Computed values

[PBEsol] trigonal MgZnSe2 [P3m1], P3m1 site ordering, fraction of unlike pairs = 12%: formation energy = -0.9 eV/atom
[LAK] tetragonal MgLa2O4 [I4/mmm], (001) plane strained biaxially by +1.6% (remark: doubtful): hole mass (harmonic mean over directions) = 2.364 m_e
[revPBE] rhombohedral Sc3BiO6 [R3]: hole mass (harmonic mean over directions) = 8.238 m_e
[PBE] rhombohedral Mg2SSe [R3m] (remark: doubtful; without LO-TO splitting): highest zone-center phonon frequency = 302 cm-1
[PW91] rhombohedral MgCdSSe [R3m]: calculated band gap = 0.8 eV
[mBJ] monoclinic MgPb4S3Se2 [Cm], +1.5% shear, axes [001] and [010]: hole mass (harmonic mean over directions) = 0.278 m_e
[HSE06@PBE] trigonal LaYIn2O6 [P3m1], at p = 6 GPa: calculated smallest direct gap = 3.145 eV
[PBEsol] trigonal InAl5N3P3 [P3m1]: density of states within about 0.4 eV of the Fermi level = 0.087 states/eV per atom
[optB88-vdW] Sn3S2Se4, two-dimensional structure, +1.6% in-plane biaxial strain (remark: doubtful): electron affinity = 5.5 eV
[PBEsol] tetragonal MgNb2O6 (magnesium niobate) [P42/mnm], (001) plane strained biaxially by -1%: hole mass (harmonic mean over directions) = 1.831 m_e, energy relative to the unstrained cell = 2.468 meV/atom, mean in-plane stress, positive in tension = -3.167 GPa
[PBEsol] tetragonal Ba2HfZrO6 [P4/mmm], (110) plane strained biaxially by -0.8%: strain normal to the (110) plane = 0.549 %
[PBE] FeB-type manganese monoboride, antiferromagnetic order between adjacent (010) planes: density = 6.635 g/cm³, mean distance to the nearest neighbour = 1.974 Å; vs lab value: MnB (Pnma): density = 6.2 g/cm³ (288 K)
[vdW-DF2] rhombohedral Ga3B2Sb5 [R3m]: formation energy = 0.2 eV/atom
[PET-OMAD-S+D3(BJ) (machine-learned potential)] monoclinic Sb2Se3 (antimony triselenide) [C2/m]: formation energy = -0.2 eV/atom; vs lab value: Sb2Se3 (Pnma): formation enthalpy = -127.7 kJ/mol (298 K)
[GFN1-xTB (tight binding)] WMoSe4 [P-6m2], -0.8% biaxial strain in the (0001) plane (remark: doubtful: it relaxed to a cell whose proportions differ from the given one's by over 8%): calculated band gap = 1.1 eV; vs lab value: Mo0.5W0.5Se2 (monolayer, P63/mmc): optical gap = 1.65 eV (monolayer, 12 K, photoluminescence)
[MACE-MPA-0 (machine-learned potential)] rhombohedral YLaAl2O6 [R3]: bulk modulus = 153 GPa